formula	symmetry	case	experiment	theory	remark	result
tetragonal NaCa2AsO	P4/mmm	in the NaCa2SbO lattice	-	HSE06	-	calculated smallest direct gap 1.788 eV
rhombohedral PbZn4SSe4	R3m	in the CdZn4SSe4 lattice	-	GW (G0W0 from PBE)	-	calculated band gap 1.2 eV
tetragonal LaTaN2Te	P4mm	-	-	r2SCAN	-	calculated band gap 0.2 eV
TeSe3O8	Ama2	-	-	r²SCAN+D3(BJ)	-	formation energy -0.8 eV/atom
trigonal TaWSe3Te	P3m1	+3% (0001) biaxial strain	-	r²SCAN+rVV10	-	density of states within about 0.2 eV of the Fermi level 0.465 states/eV per atom; energy relative to the unstrained cell 24.67 meV/atom; mean in-plane stress, positive in tension 5.620 GPa
orthorhombic MoPd	Pmma	-	-	r2SCAN	-	volume 15 Å³/atom
3R-WS2	R3m	+1.2% (0001) biaxial strain	unstrained WS2 (R3m): volume 17.74 Å³/atom (diffraction)	GFN1-xTB (tight binding)	doubtful: it relaxed to a cell whose proportions differ from the given one's by over 8%	volume 17 Å³/atom
Pd2NiSi6	P-3m1	-	-	PBEsol	-	formation energy -0.3 eV/atom